compound & symmetry & case & experiment & functional & result \\
\hline
tetragonal ZrNi2As2 & I4/mmm & - & - & LDA & density of states within about 0.2 eV of the Fermi level 0.530 states/eV per atom \\
orthorhombic Zn2Pd3Pt3 & Pmmm & - & - & HSE & density of states within about 0.2 eV of the Fermi level 0.618 states/eV per atom \\
Ni3C & P6322 & - & - & LDA & density of states within about 0.2 eV of the Fermi level 0.645 states/eV per atom \\
Ta2Ni & I4/mmm & - & - & HSE & density of states within about 0.2 eV of the Fermi level 0.691 states/eV per atom; mean Fermi velocity 5.858 10⁵ m/s \\
tetragonal Ti3Cu4 & I4/mmm & - & ordered moment 0.17 μB (single crystal, for Ti, 5 K, single-crystal neutron diffraction) & PBEsol+SOC & density of states within about 0.2 eV of the Fermi level 0.522 states/eV per atom; largest spin moment on one atom 0.289 μB; largest orbital moment on one atom, in size 0.003 μB \\
tetragonal Sr2Ti2P2OF2 & I4/mmm & - & - & GGA-PBEsol & density of states within about 0.2 eV of the Fermi level 0.420 states/eV per atom; shear modulus (Hill average) 49.15 GPa; Young's modulus (Hill average) 124.2 GPa; elastic constant C11 199.5 GPa; elastic constant C12 81.89 GPa; elastic constant C13 44.95 GPa \\
orthorhombic MnNiSeS & Pmm2 & - & - & LDA & density of states within about 0.2 eV of the Fermi level 0.584 states/eV per atom; mean Fermi velocity 2.918 10⁵ m/s \\
monoclinic NiPd2Sn4 & Cm & -1.5% biaxial strain in the (010) plane & - & GGA-PBEsol & density of states within about 0.2 eV of the Fermi level 0.384 states/eV per atom; energy relative to the unstrained cell 4.109 meV/atom; mean in-plane stress, positive in tension -2.284 GPa \\